Calculated properties

PBEsol+D3(BJ) run on Cs2AlF5 (P4/mmm) finished: mean atomic volume = 20 A^3/atom; vs expt.: Cs2AlF5 (Pmn21): volume = 19.29 Å³/atom (295 K, diffraction)